First-principles data

We ran r2SCAN+U on triclinic TiNiO<sub>3</sub> (space group P1, triclinic) and found that its largest atomic moment is 1.67 μB, its magnetisation is 0.00 T and its lead of parallel spins over the best other order is -12 meV per magnetic atom. Measurements on TiNiO3 (ilmenite, R-3) find an ordered moment of 2.25 μB (for Ni). Measurements on TiNiO3 (R-3) find a saturation moment per atom of 0.446 μB (in a saturating field, 1.5 K, pulsed-field magnetisation).
We ran DFT-r2SCAN on tetragonal CaAg<sub>2</sub>O<sub>2</sub> (space group I4<sub>1</sub>/amd, tetragonal) and found that its density is 6.23 g/cm³, its energy above competing phases is 124 meV/atom and its cohesive energy is 3.97 eV/atom.
We ran DFT-r2SCAN on orthorhombic SrBCCl (space group Cmce, orthorhombic) and found that its shear modulus is 49 GPa and its Young's modulus is 118 GPa.
When monoclinic FeCaAs<sub>2</sub> (space group P2<sub>1</sub>/m, monoclinic) is calculated with DFT-r2SCAN, the volume is 20.1 Å³/atom.
We ran r2SCAN with independent particles and G0W0's gap on triclinic CaGe<sub>2</sub>O<sub>5</sub> (gap: G0W0, wavelength: 589, thickness: 500) and found that its spread of the onset of absorption between polarisations is 0.52 eV, its absorption coefficient at 589 nm is 0.00 per μm, its electronic permittivity by independent particles is 3.18 and its Abbe number is 62.0.
We ran r2SCAN+U on orthorhombic CoGeO<sub>4</sub>H<sub>2</sub> (space group Fdd2, orthorhombic) and found that its density is 5.20 g/cm³ and its energy above competing phases is 20 meV/atom.
We ran DFT-PBE on orthorhombic W<sub>2</sub>EuB<sub>6</sub> (space group Immm, orthorhombic) and found that its net magnetic moment is 0.71 μB/atom.
When delta-AlLiO<sub>2</sub> is calculated with r2SCAN0, the volume is 7.6 Å³/atom. In the lab, AlLiO2 (P41212) shows a volume of 10.43 Å³/atom (345 K, diffraction).